Calculated properties

r2SCAN+D3(BJ) gives WMoS₄ (space group C2/m) (at 3 GPa) a cell volume per atom of 17 Å³/atom.
DFT-PBEsol gives CoNi2Cu2 (space group R-3m) (-1.5% biaxial strain in the (0001) plane) a cell volume per atom of 11 Å³/atom.
DFT-PBEsol gives MnPbO₃ (space group R3̄c) (at 2.5 GPa) a cell volume per atom of 11 Å³/atom.
PET-OMAD-S (machine-learned potential) predicts that Ca4NSbBr2 (space group I-4m2) (at 2 GPa) has a cell volume per atom of 25 Å³/atom.
In experiments on SiC (27-layer polytype, R3m), the volume is 10.34 Å³/atom (diffraction). PET-MAD-S 1.6+D3(BJ) (machine-learned potential) gives 4H-SiC (space group P63mc) a cell volume per atom of 10 Å³/atom.
DFT-PBE predicts that Ga₄PAs₃ (space group Amm2) has a cell volume per atom of 23 Å³/atom.
PBE+D3 gives AlGaF₆ (space group R3̄) (+0.75% biaxial strain in the (0001) plane) a cell volume per atom of 11 Å³/atom.
MACE-MPA-0 (machine-learned potential) gives Ni₃Sn₂Sb₂ (space group C2/m) (-1.5% uniaxial strain along [001]) a cell volume per atom of 18 Å³/atom.
PET-OMat-S (machine-learned potential) gives InGa₃Sb₂As₂ (space group Amm2) a cell volume per atom of 28 Å³/atom.
PET-MAD-S 1.6+D3(BJ) (machine-learned potential) gives Ba₂SnPbO₆ (space group Fm3̄m) (-2% biaxial strain in the (001) plane) a cell volume per atom of 14 Å³/atom.
GFN1-xTB (tight binding) gives SnCSi₆ (space group P4̄2m) (+2.25% uniaxial strain along [001]) a cell volume per atom of 20 Å³/atom.
GFN1-xTB (tight binding) gives InGa₃P₃As (space group Cm) (-2% biaxial strain in the (001) plane) a cell volume per atom of 23 Å³/atom.
DFT-PBE gives TiCoNiAl (space group P4mm) a cell volume per atom of 13 Å³/atom.
MACE-MPA-0 (machine-learned potential) gives ZrSi3O8 (space group Pm) a cell volume per atom of 14 Å³/atom.
GFN1-xTB (tight binding) gives Ga₃Al₂P₅ (space group Cm) (-3% uniaxial strain along [100]) a cell volume per atom of 22 Å³/atom.
PET-OMat-S (machine-learned potential) predicts that LaMnCu2 (space group P4/mmm) (remark: not the ground state) has a cell volume per atom of 18 Å³/atom.
MACE-MPA-0 (machine-learned potential) predicts that Ti₂AlC MAX phase (space group P6₃/mmc) has a cell volume per atom of 14 Å³/atom.
PBE+D3(BJ) gives LiTi₃O₆ (space group P3̄m1) a cell volume per atom of 11 Å³/atom.
rev-vdW-DF2 predicts that Sn₃GeO₄ (space group C2/m) (+3% uniaxial strain along [001]) has a cell volume per atom of 18 Å³/atom.
PBE+D3(BJ) gives WMoP2Br2 (space group P-6m2) a cell volume per atom of 18 Å³/atom.
DFT-PBEsol gives GdYH₂O₄ (space group Pm) a cell volume per atom of 11 Å³/atom.
PET-OMat-S (machine-learned potential) gives Zr₂PbO₃ (space group P6̄m2) (at 6 GPa) a cell volume per atom of 14 Å³/atom.
vdW-DF-cx predicts that Hf₃NbN₄ (space group R3̄m) has a cell volume per atom of 11 Å³/atom.
DFT-PBE gives Cu₃Ge (space group Pm3̄m) a cell volume per atom of 13 Å³/atom.
PET-MAD-S 1.6+D3(BJ) (machine-learned potential) predicts that Ta₃SeI₇ (space group P6₃mc) (at 2 GPa) has a cell volume per atom of 29 Å³/atom.
MACE-MPA-0 (machine-learned potential) predicts that TiCoGe (space group P6̄2m) (+0.8% biaxial strain in the (0001) plane) has a cell volume per atom of 14 Å³/atom.
DFT-PBEsol predicts that Nb₅V₂C₃N₄ (space group Imm2) has a cell volume per atom of 10 Å³/atom.
When unstrained SiO2 (P63/mmc) is measured, the volume is 15.23 Å³/atom (diffraction). PET-OMAD-S (machine-learned potential) predicts that β-tridymite SiO₂ (-3% biaxial strain in the (11-20) plane) has a cell volume per atom of 17 Å³/atom.
In the lab, unstrained NiO (Fm-3m) shows a volume of 9.08 Å³/atom (diffraction). DFT-PBEsol predicts that NiO (space group R3̄m) (+1.2% biaxial strain in the (11-20) plane) has a cell volume per atom of 9 Å³/atom.
GFN1-xTB (tight binding) gives Ge₃Si (space group P4̄m2) a cell volume per atom of 24 Å³/atom.
In experiments on Rb2SnCl6 (Fm-3m), the volume is 28.94 Å³/atom (diffraction). DFT-PBE gives vacancy-ordered double perovskite Rb2SnCl6 (space group Fm-3m) a cell volume per atom of 32 Å³/atom.
SevenNet-0 (machine-learned potential) gives VWGe₂Si₂ (space group P4/mmm) (-2% biaxial strain in the (001) plane) a cell volume per atom of 14 Å³/atom.